{"compound": "YCuS2", "space_group": "No. 10", "method": "r2SCAN+D3(BJ)", "mean atomic volume [Å^3/atom]": 20.0, "experimental value": "YCuS2 (Pnma): volume 21.06 Å³/atom (diffraction)"}